Compound  Symmetry  experiment  Method  V/N [Å^3/atom]
Y2Pt2In  P4/mbm  -  r2SCAN  22.0
AsPO4  Pnma  volume 12.71 Å³/atom (diffraction)  HSE06+D3  12.4
tetragonal GaCuSr2O3S  P4/nmm  -  r2SCAN  14.7
Co2AlSi  Fm-3m  -  r2SCAN  10.8
ScAlO3 perovskite  Pnma  volume 9.30 Å³/atom (283 K, diffraction)  r2SCAN  9.3
triclinic AlGa2InO6  P-1  -  r2SCAN  11.1
orthorhombic CuK2P  Cmcm  -  r2SCANh  26.0
BaThN2  P63/mmc  -  r2SCAN  19.6